Simulation summary

| Crystal | Symmetry | System | Functional | Remark | Result | measured |
|---|---|---|---|---|---|---|
| pre-perovskite PbTiO3 | I4/m | - | r2SCAN | - | cell volume per atom 14.7 Å³ per atom | volume = 14.65 Å³/atom (293 K, diffraction) |
| PbNb2Mo4S12 | Pnnm | - | r²SCAN+rVV10 | - | density ρ 4.79 g/cm³; energy relative to competing phases 15 meV per atom; cohesion energy 5.13 eV/atom | - |
| CoNi3Pt2 | C2/m | - | r2SCAN | - | bulk modulus B 216 GPa | - |
| Pr10Ge6O27 | P1 | - | r2SCAN | 4f moments left out | magnetic moment per atom 0.00 μB per atom | - |
| CsInTe2 | C2/c | - | r²SCAN+rVV10 | - | cell volume per atom 42.9 Å³ per atom | volume = 42.56 Å³/atom (293 K, diffraction) |
| Ti3Ni2Si3 (1 3 1) surface | Cmcm | no spin | r2SCAN | - | surface energy γ 2.05 J/m2 | - |
| NaHoGe2Te4 | R3m | - | r²SCAN+rVV10 | - | density ρ 6.03 g/cm³ | - |
| LiNi3O4 | Pm-3m | - | r2SCAN | - | magnetic moment per atom 0.00 μB per atom | - |